Simulation summary

Crystal  Symmetry  Case  Method  Result  measured
In₄S₅Se  C2  neutral selenium antisite on the sulfur site (site 3 of 3), 40 atoms/cell  r2SCAN+D3(BJ)-ATM  calculated width of the largest electronic gap close to E_F 0.792 eV; calculated energy of the lowest unoccupied state relative to the highest occupied state 0.792 eV  -
hexagonal Y₂O₂S  -  (11-20) surface, film thickness 5.6 Å  HSE06@PBE  calculated E_gap 3.26 eV  bulk Y2O2S (P-3m1): band gap 4.6 eV
chalcopyrite CuInS₂  -  (110) surface, film thickness 7.9 Å  GGA-PBE  mean nearest-neighbour (NN) spacing 2.316 Å; film thickness t from the outermost nuclear positions 6.317 Å; minimum interatomic distance 2.213 Å  -
SnSi₅C₆  P3m1  -  GFN1-xTB (tight binding)  c13 82.82 GPa; c33 425.6 GPa; c44 96.19 GPa  -